TaLuP$_{2}$ (P6$_{3}$/mmc, No. 194) by mBEEF → volume per atom 18 A^3/atom
Cs$_{8}$AsPI$_{2}$ (C2/m, No. 12) by DFT (r2SCAN) → volume per atom 58 A^3/atom
NiCo$_{2}$Ta (P4/mmm, No. 123) by DFT (PBEsol) → volume per atom 12 A^3/atom
La$_{3}$As$_{2}$S (Immm, No. 71) by DFT (r2SCAN) → volume per atom 28 A^3/atom
Pd$_{2}$Nb (Immm, No. 71) by DFT (r2SCAN) → volume per atom 16 A^3/atom
BaSnS2 (Pm) by PET-MAD-S 1.6 (machine-learned potential) → volume per atom 29 A^3/atom; vs lab value: BaSnS2 (P21/c): volume = 28.57 Å³/atom (diffraction)
AgYO (P4/nmm, No. 129) by hybrid DFT (HSE06) → volume per atom 19 A^3/atom
HfSeTe (P3m1) by rVV10 → volume per atom 29 A^3/atom
InSc$_{2}$YN$_{4}$ (Cmmm, No. 65), +0.5% (001) biaxial strain by PET-OMAD-S (machine-learned potential) → volume per atom 12 A^3/atom
Al$_{2}$Ti$_{3}$La$_{3}$C$_{2}$ (Fmmm, No. 69) by PET-MAD-S 1.6 (machine-learned potential) → volume per atom 21 A^3/atom
GaCu$_{2}$BaGe (I-4m2, No. 119) by DFT (PBEsol) → volume per atom 20 A^3/atom
GaAl3N4 (Pm) by DFT (PBEsol) → volume per atom 11 A^3/atom
Ag$_{4}$ScY (Cmmm, No. 65) by DFT (r2SCAN) → volume per atom 20 A^3/atom
silicon dioxide (SiO$_{2}$) (P2$_{1}$/c, No. 14), -1.6% (001) biaxial strain by DFT (r2SCAN) → volume per atom 14 A^3/atom; vs lab value: unstrained SiO2 (P3221): volume = 12.55 Å³/atom (diffraction)
In$_{3}$AuAs$_{2}$Te$_{2}$ (P-4m2, No. 115) by PET-OMat-S (machine-learned potential) → volume per atom 32 A^3/atom
Lu$_{4}$PAsBi$_{2}$ (P2/m, No. 10) by DFT (PBEsol) → volume per atom 25 A^3/atom
MoNb$_{7}$ (I4/mmm, No. 139) by DFT (r2SCAN) → volume per atom 18 A^3/atom
HgTa$_{5}$ (P4/mmm, No. 123) by TPSS → volume per atom 19 A^3/atom
Hf$_{2}$SSe$_{2}$Te (P3m1, No. 156), ε_[11-20] = +1.5%, uniaxial by rev-vdW-DF2 → volume per atom 26 A^3/atom
TiGeO$_{4}$ (I-4m2, No. 119), -3.6% (110) biaxial strain by DFT (r2SCAN) → volume per atom 11 A^3/atom
AgLaMgSiGe (C222$_{1}$, No. 20) by hybrid DFT (HSE06) → volume per atom 21 A^3/atom
digallium triselenide (Ga$_{2}$Se$_{3}$) (I4$_{1}$md, No. 109), +2.4% (001) biaxial strain by PBEsol+D3(BJ) → volume per atom 27 A^3/atom; vs lab value: unstrained Ga2Se3 (Cc): volume = 24.56 Å³/atom (diffraction)
zinc-blende CdSe (F-43m), +2% biaxial strain in the (110) plane by hybrid DFT (HSE06) → volume per atom 30 A^3/atom; vs lab value: unstrained CdSe (P63mc): volume = 28.05 Å³/atom (diffraction)
TiWNi2Zn2 (P-3m1) by DFT (PBEsol) → volume per atom 13 A^3/atom